Simulation summary

Compound  Symmetry  Case  Functional  Remark  Result  measured
AlInBAs3  Pmn21  -  GGA-PBEsol  doubtful: the gap is so narrow that the bands may be inverted  mean electron effective mass 0.36 m_e  -
Hf3SnO8  P-43m  on the lattice of Hf3GeO8  DD-RSH-CAM  -  theoretical band gap 6.96 eV  -
YAuOSe  P4/nmm  -  PBEsol+U  -  theoretical smallest direct gap 0.436 eV  -
SiS2  P21/c  -  r2SCAN+rVV10  -  volume 22.9 Å³/atom  SiS2 (I-42d): volume 21.34 Å³/atom (diffraction)
MnAgZnIn  P4mm  -0.75% [110] uniaxial strain  r²SCAN  -  mean transverse strain 0.194 %  -
Eu$_3$InO  Pm-3m  -  HSE  -  formation energy -1.37 eV/atom  -
Zr$_6$PtAg  Pm-3  -  r²SCAN  -  formation energy -0.31 eV/atom  -
zinc blende ZnSe  -  +0.5% [110] uniaxial strain  HSE  -  theoretical band gap 2.41 eV  unstrained ZnSe (zincblende, F-43m): band gap 2.7 eV (298 K)
Li$_2$HgGeS$_2$Te$_2$  Fmm2  -  r²SCAN  -  volume 26.1 Å³/atom  -
L12 PtPd3  Pm-3m  -3% biaxial strain in the (001) plane, other dimensions held  EAM (force field)  -  lowest optical phonon at the zone centre (negative if imaginary) 135.9 cm⁻¹  -
CaLaAg$_2$  Fm-3m  -  TPSS  -  density of states within about 0.2 eV of the Fermi level 0.771 states/eV per atom; mean Fermi velocity 4.346 10⁵ m/s  -
Cs$_2$CaZnAs$_2$  P-4m2  -  HISS  -  theoretical band gap 1.61 eV  -
AgPS$_3$  Immm  -  vdW-DF3-opt2  -  formation energy -0.07 eV/atom  -
NaSnH  P2$_1$/m  -  r²SCAN  -  volume 21.5 Å³/atom  -
ordered In$_2$Sb$_{0.5}$As$_{2.5}$  Imm2  constrained to the In$_4$GaAs$_5$ lattice  SG4  -  density of states within about 0.2 eV of the Fermi level 0.198 states/eV per atom  -
hexagonal NbB$_2$  -  -  PET-OMat-S (machine-learned potential)  -  volume 9.3 Å³/atom  -
MgTaRu$_2$  P4/mmm  -  GGA-PBEsol  -  volume 15.1 Å³/atom  -
RbCdIrH$_6$  F-43m  -  r²SCAN  without LO-TO splitting  highest zone-center phonon frequency 2052 cm-1  -
MgHgSn2P4  I-4  -0.8% uniaxial strain along [001]  DD-RSH-CAM  -  theoretical smallest direct gap 1.255 eV  -
SrZnCu2As2  P-3m1  -  GGA-PBEsol  doubtful: the cell is unstable against strain in DFT  elastic constant C11 153.2 GPa; elastic constant C12 77.43 GPa; elastic constant C13 38.52 GPa; elastic constant C33 120.0 GPa; elastic constant C44 -59.04 GPa  -
BaSrGa$_4$O$_8$  P-31m  -  GGA-PBEsol  -  lowest optical phonon at the zone centre (negative if imaginary) -80.87 cm⁻¹; mean electronic relative permittivity 3.552; long-wavelength refractive index (mean over directions) 1.885; birefringence (extraordinary less ordinary index) -0.070  -
Mo$_3$Rh$_5$  Amm2  -  r²SCAN  -  lattice constant a 4.370 Å; lattice constant b 5.454 Å; lattice constant c 9.561 Å; density 11.70 g/cm³; mean distance to the nearest neighbour 2.691 Å  -
MgCd$_2$WO$_6$  R3  sheared by +1.5% between the [0001] and [11-20] axes  r²SCAN  -  mean distance to the nearest neighbour 1.990 Å; shortest distance from Mg to its first shell of neighbours 2.049 Å; longest distance from Mg to its first shell of neighbours 2.134 Å  -
NaH$_2$I  Pmmn  -  r2SCAN+D3(BJ)  -  volume 24.0 Å³/atom  -
Co$_4$Al$_3$Ge  P4/mmm  (001) plane strained biaxially by -3%  MACE-MPA-0 (machine-learned potential)  without LO-TO splitting  highest zone-center phonon frequency 375 cm-1  -
CrMnAl  I4mm  -  HSE  -  elastic constant C13 143.9 GPa; elastic constant C33 342.8 GPa; elastic constant C44 147.2 GPa; Poisson's ratio (Hill average) 0.225; longitudinal speed of sound in a polycrystal 8.047 km/s; transverse speed of sound in a polycrystal 4.796 km/s  -
Pb$_4$SSe$_2$Te  R3m  -  r²SCAN  -  lowest optical phonon at the zone centre (negative if imaginary) 17.32 cm⁻¹  -
Nb$_2$OsNiSn$_2$  I-42d  -  GGA-PBEsol  -  elastic constant C33 269.2 GPa; elastic constant C44 73.07 GPa; Poisson's ratio (Hill average) 0.310; longitudinal speed of sound in a polycrystal 5.188 km/s; transverse speed of sound in a polycrystal 2.723 km/s; elastic Debye temperature 342.2 K  -
Rh$_2$CuGe  Fm-3m  -  r²SCAN  -  lowest optical phonon at the zone centre (negative if imaginary) 178.0 cm⁻¹  -
LaInAlSn  Pmmm  -  PET-OMAD-S (machine-learned potential)  -  volume 24.4 Å³/atom  -
RuGe$_2$  C2/m  -0.5% [100] uniaxial strain  PET-MAD-S 1.6 (machine-learned potential)  -  energy relative to the unstrained cell 0.286 meV/atom; uniaxial stress, positive in tension -1.196 GPa  -
BaCN$_2$  R-3m  (0001) plane strained biaxially by -0.5%  evGW0@r2SCAN  -  theoretical smallest direct gap 5.837 eV  -